Calculated properties

formula & space group & case & theory & remark & result & measured \\
\hline
MnPt7 & Cmmm & -1.5% biaxial strain in the (001) plane & PBEsol+DMFT & - & largest lasting moment of a d shell in the paramagnet 3.881 μB; largest instantaneous moment of a d shell 3.996 μB & - \\
C34H28N4 & C2/m & - & HSE06+D3(BJ) & - & lowest optical phonon at the zone centre (negative if imaginary) 30.52 cm⁻¹ & - \\
CoPd3 & P4/nmm, tetragonal & - & DFT-PBEsol & - & elastic constant C13 175.7 GPa; elastic constant C33 268.7 GPa; elastic constant C44 94.59 GPa; largest spin moment on one atom 1.885 μB; Poisson's ratio (Hill average) 0.343; longitudinal speed of sound in a polycrystal 5.160 km/s & CoPd3 (alloy, Fm-3m): ordered moment = 2 μB (for Co, neutron diffuse scattering) \\
HgAg4As2 & R-3m, rhombohedral & - & PET-OMat-S (machine-learned potential) & - & lowest optical phonon at the zone centre (negative if imaginary) 21.66 cm⁻¹ & - \\
CuB2SiO6 & R-3, rhombohedral & - & CHGNet 0.3.0 (machine-learned potential) & - & volume 8.5 Å³/atom & - \\
Sc4Au3Cu & P4/mmm, tetragonal & +1.5% (001) biaxial strain, out-of-plane dimension fixed & DFT-PBEsol & doubtful & energy relative to the unstrained cell 6.015 meV/atom & - \\
Sb2Se2Te & R3m, rhombohedral & strained +3.6% in shear between [11-20] and [0001] & PET-OMAD-S+D3(BJ) (machine-learned potential) & - & energy relative to the unstrained cell 3.823 meV/atom; shear stress 1.290 GPa & - \\
CoPb & C2/m, monoclinic & constrained to the CoSn lattice & DFT-r2SCAN & - & mean distance to the nearest neighbour 2.540 Å; mean distance from the Pb site to its 6 nearest neighbours 2.597 Å & - \\
Mg2LaNi9 & R-3m, rhombohedral & - & LDA (VWN) & doubtful & largest spin moment on one atom 0.000 μB & - \\
MgZn3Se2Te2 & Pmm2 & - & optB88-vdW & - & mean electron effective mass 0.10 m_e & - \\
Cs2GeF6 & Fm-3m & - & DFT-PBEsol & - & static dielectric constant 6.0 & - \\
VFe4AlSi2 & R3m & R3m order with 25% unlike pairs & DFT-PBEsol & - & volume 10.7 Å³/atom & - \\
CsVCl3 & P63/mmc, hexagonal & under biaxial strain of +0.5% in the (0001) plane & DFT-PBEsol & doubtful: the run may have ended in a false, metastable or unconverged electronic or spin state & volume 25.7 Å³/atom & unstrained CsVCl3 (P63/mmc): volume = 27.28 Å³/atom (diffraction) \\
C6H4BBrO2 & C2/c, monoclinic & - & DFT (LDA) & doubtful & hole mass (harmonic mean over directions) 2.857 m_e & - \\
C10H20N6NiO8S2 & P-1, triclinic & pressurized to 1 GPa & r2SCAN+D3(BJ) & - & lowest optical phonon at the zone centre (negative if imaginary) 73.24 cm⁻¹ & - \\
SrMnSn & P4/nmm, tetragonal & pressurized to 1 GPa & DFT-r2SCAN & - & volume 27.5 Å³/atom & SrMnSn (P4/nmm) at ambient pressure: volume = 28.01 Å³/atom (diffraction) \\
M'-type GdTaO4 & - & - & DFT-HSE06 & doubtful: it includes the strain energy of another functional's geometry & formation energy -3.38 eV/atom & - \\
GaBiSe2Te & P3m1, trigonal & under biaxial strain of -0.8% in the (0001) plane & HSE06+D3(BJ) & - & density of states within about 0.2 eV of the Fermi level 0.021 states/eV per atom & - \\
ordered Al0.875In0.125N & P-3m1, trigonal & - & DFT-HSE06 & - & onset of strong absorption (10 per μm) 6.385 eV; reflectance at 589 nm 14.61 %; refractive index at 589 nm 2.237; extinction coefficient at 589 nm 0.000; refractive index at 193 nm 2.879; extinction coefficient at 193 nm 0.161 & - \\
Mg2SiS4 & P-3m1, trigonal & under uniaxial strain of -1% in the [11-20] direction & DFT-r2SCAN & - & hole mass (harmonic mean over directions) 1.621 m_e; energy relative to the unstrained cell 0.431 meV/atom; uniaxial stress, positive in tension -0.664 GPa & - \\
HfPtVS6 & P312, trigonal & - & rMGGAC & - & net magnetic moment 0.11 μB/atom & - \\
CaCu5AlGa & Cmcm, orthorhombic & - & PET-OMat-S (machine-learned potential) & - & volume 15.0 Å³/atom & - \\
TaWMo2C4 & P3m1 & at 1.5 GPa & DFT-r2SCAN & - & volume 10.6 Å³/atom & - \\
ordered NaBr0.5I0.5 & P4/mmm, tetragonal & - & PET-OMat-S (machine-learned potential) & - & formation energy -1.51 eV/atom & - \\
CsPdBr3 & P63/mmc, hexagonal & - & MACE-MPA-0 (machine-learned potential) & - & formation energy -1.04 eV/atom & - \\
Zr5Ru4Co & P4/mmm, tetragonal & pressurized to 3 GPa & DFT-PBEsol & - & volume 16.3 Å³/atom & - \\
CsCrSb2S7 & C2, monoclinic & - & DFT-HSE06 & - & volume 31.6 Å³/atom & - \\
Fe2Co3Pt & P-3m1 & +2.4% uniaxial strain along [0001], other dimensions held & EAM (force field) & - & energy relative to the unstrained cell 7.349 meV/atom; uniaxial stress, positive in tension 8.208 GPa & - \\
GeBi2Se2Te2 & R-3m, rhombohedral & pressurized to 6 GPa & DFT-PBEsol & - & volume 24.9 Å³/atom & - \\
C40 TaSi2 & P6422 & - & HSEsol & - & calculated band gap 0.00 eV & band gap = 0 eV (a metal, no gap) \\
corundum-type Ga2O3 & - & under biaxial strain of -1.2% in the (10-10) plane & MACE-MPA-0 (machine-learned potential) & - & energy relative to the unstrained cell 2.944 meV/atom; mean in-plane stress, positive in tension -3.995 GPa & - \\
CuSiP2 & I-42d & - & DFT-r2SCAN & - & lattice constant a 5.257 Å; lattice constant c 10.24 Å; density 3.605 g/cm³; mean distance to the nearest neighbour 2.256 Å; shortest distance from Si to its first shell of neighbours 2.258 Å; longest distance from Si to its first shell of neighbours 2.258 Å & - \\